At the r2SCAN meta-GGA level, MgHf2TaN5 (space group Cm) (no spin) shows a computed band gap Eg of 2.3 eV.
At the DFT-LDA level, Ni4Pd5Cu (space group P4/mmm) shows a computed band gap Eg of 0.0 eV.
According to r2SCAN meta-GGA, ordered RbGe0.75Si0.25 (space group #218) has a computed band gap Eg of 1.5 eV.
At the r2SCAN+rVV10 level, Fr2Te (space group #62) shows a computed band gap Eg of 1.8 eV.
At the r2SCAN meta-GGA level, Y2Ge3N4 (space group P-3m1) shows a computed band gap Eg of 0.3 eV.
At the HSE06 hybrid DFT level, Nd2ZnIrO6 (space group P21/c) (remark: 4f levels left out) shows a computed band gap Eg of 1.5 eV.
At the r2SCAN meta-GGA level, WZrO4 (space group #12) shows a computed band gap Eg of 0.1 eV.
According to r2SCAN meta-GGA, Ba9B60O20 (space group #5) has a computed band gap Eg of 0.1 eV.
At the HSE06 hybrid DFT level, SbS2F6 (space group #2) shows a computed band gap Eg of 3.2 eV.
At the r2SCAN meta-GGA level, Re3Ge (space group #167) shows a computed band gap Eg of 0.0 eV.
At the DD-r2SCANH with spin-orbit coupling level, MoS4 (space group #1) shows a computed band gap Eg of 2.3 eV. When MoS4 (amorphous) is measured, the optical gap is 1.55 eV (film, S/Mo ratio approximately 4, pulsed laser deposited, Tauc plot).
At the r2SCAN meta-GGA level, In5Gd3S12 (space group #156) shows a computed band gap Eg of 1.2 eV.
At the r2SCAN meta-GGA level, Pd2CoTe2 (space group #72) shows a computed band gap Eg of 0.0 eV.
According to HSE06 hybrid DFT, tetragonal PdO (space group #131) has a computed band gap Eg of 1.0 eV. In the lab, PdO (P42/mmc) shows a band gap of 1.0 eV.
At the HSE06 hybrid DFT level, zabuyelite (Li2CO3) shows a computed band gap Eg of 7.3 eV. Experimentally, it has an optical gap of 7.5 eV (roughly, between 7.1 and 7.6 eV by the onset's assumed shape, at 295 K, by reflection electron energy loss spectroscopy).
According to HSE06 hybrid DFT, Ge2B2O7 (space group #5) has a computed band gap Eg of 6.4 eV.